Computed values

Crystal; Space group; Case; Theory; Result; measured
Ir2CoPtSi2; P3m1, No. 156; -; r2SCAN; net magnetization 0.22 μB per atom; -
CuInSeS; P1, No. 1; P1 site ordering, fraction of unlike pairs = 58%; HISS; calculated band-gap energy 0.75 eV; CuInSeS (alloy, I-42d): band gap = 1.2 eV